Computed values

- HfSn2GeO8 (space group Pm): HSE06@PBE calculated widest gap near the Fermi level 2.936 eV, calculated gap between filled and empty levels 2.936 eV
- rhombohedral Al4C3: rSCAN calculated widest gap near the Fermi level 1.673 eV, calculated gap between filled and empty levels 1.673 eV; vs measured: band gap 3.0 eV (approximate value)
- InAl5N6 (space group Cm), carbon-on-nitrogen substitution (site 1 of 6), site fraction 1/18: HSE06@PBE calculated widest gap near the Fermi level 2.277 eV, calculated gap between filled and empty levels 1.119 eV, net spin moment of the cell 1 μB, largest spin moment on one atom 0.182 μB
- YScInN3 (space group P3m1), neutral indium vacancy defect, supercell size: 24 atoms: r2SCAN meta-GGA calculated widest gap near the Fermi level 1.822 eV, calculated gap between filled and empty levels 0.000 eV
- HAlO2, atomically thin sheet: HSE06 hybrid DFT calculated widest gap near the Fermi level 5.739 eV, calculated gap between filled and empty levels 5.739 eV
- HfSnO4 (space group Cmmm), neutral tin on the hafnium site, supercell size: 24 atoms: HSE06@PBE calculated widest gap near the Fermi level 3.656 eV, calculated gap between filled and empty levels 3.656 eV
- Ga3AlN4 (space group Amm2), neutral N vacancy (next to 4 Ga), 32-atom cell: HSE06 hybrid DFT (remark: doubtful) calculated widest gap near the Fermi level 2.796 eV, net spin moment of the cell 0.000 μB, largest spin moment on one atom 0.000 μB; vs measured: Al0.25Ga0.75N (alloy): optical gap 4.2 eV (film, nanostructure, 10 K, approximate absorption edge, waveguide layer in GaN quantum dot heterostructure, photoluminescence excitation)
- 2H-MoSSe (space group P63mc), (0001) biaxial strain, ε_∥ = +1.5%: r2SCAN meta-GGA calculated widest gap near the Fermi level 0.757 eV, calculated gap between filled and empty levels 0.757 eV; vs measured: MoSSe (P3m1): optical gap 1.68 eV (film, 1 layer, photoluminescence)
- LiBr (space group I4/mmm), neutral Br vacancy, under +2% of biaxial strain in the (001) plane, 32-atom cell: DFT (PBE) calculated widest gap near the Fermi level 3.389 eV, calculated gap between filled and empty levels 0.544 eV; vs measured: undoped LiBr (Fm-3m): band gap 7.6 eV
- SiSe2 (space group C2/c): HSE06@PBE calculated widest gap near the Fermi level 2.380 eV, calculated gap between filled and empty levels 2.380 eV; vs measured: SiSe2 (phase not stated): band gap 2.4 eV
- tetragonal AgGaS2, neutral silver on the gallium site, supercell size: 32 atoms: SCAN (remark: doubtful: the moment doesn't fit the electron count, so bands are partly filled on this k-mesh) calculated widest gap near the Fermi level 1.264 eV, calculated gap between filled and empty levels 0.000 eV; vs measured: undoped AgGaS2 (I-42d): band gap 2.62 eV (298 K)
- CuHgSBr (space group Pmma): r²SCAN+D3(BJ) calculated widest gap near the Fermi level 0.911 eV, calculated gap between filled and empty levels 0.911 eV